Simulation summary

At the GGA-PBEsol level, Ag$_2$GeHgS$_2$Te$_2$ (Aem2, #39) shows a volume of 26.6 Å³/atom.
According to OFR2, Fe$_8$ZnZr$_3$ (R3m, #160) (spins ferromagnetic) has a net moment of 1.00 μB/atom.
At the WC level, rhombohedral KNbO$_3$ (-4.5% biaxial strain in the (11-20) plane) shows a volume of 12.1 Å³/atom. Experimentally, unstrained KNbO3 (P4mm) has a volume of 12.98 Å³/atom (diffraction).
At the RPA@r2SCAN level, Pt$_8$TaZr (Cmmm, #65) shows an energy of formation of -0.38 eV/atom.
According to HSE, CrS$_8$TiZr$_2$ (P$\bar{3}$m1, #164) (on the lattice of Zr2TiTaS8) has a density of states within about 0.4 eV of the Fermi level of 0.123 states/eV per atom, a spin polarisation near the Fermi level of 54.72 % and a largest spin moment on one atom of 3.060 μB.
At the MACE-MPA-0 (machine-learned potential) level, CuPtZr$_4$ (I422, #97) shows an energy of formation of -0.45 eV/atom.
At the MS-B86bl level, MnCuZn6 (Fm-3m) (remark: not the ground state) shows a calculated band gap of 0.00 eV.
At the r²SCAN level, CsPrS$_2$ (R$\bar{3}$m, #166) shows a volume of 31.7 Å³/atom.